{"formula": "RuMnLaSi₂", "sg": "#119", "case": "uniaxial strain ε = +1.5% along [100]", "xc": "SevenNet-l3i5 (machine-learned potential)", "strain energy [meV per atom]": 1.349, "applied uniaxial stress (σ > 0 for tension) [GPa]": 1.647}
{"formula": "CaGeO3 perovskite", "sg": "Pnma", "xc": "HSE06", "theoretical minimum direct energy gap [eV]": 3.894}
{"formula": "Zn₂MgO₃", "sg": "#146", "case": "pressure: 15 GPa", "xc": "GW (G0W0@PBEsol)", "theoretical minimum direct energy gap [eV]": 3.353, "experimental value": "Zn2MgO3 (alloy, P63mc): band gap 3.99 eV (film, optical transmission)"}
{"formula": "PtHfS₄", "case": "sheet", "xc": "HSE03", "theoretical bandgap energy [eV]": 1.45}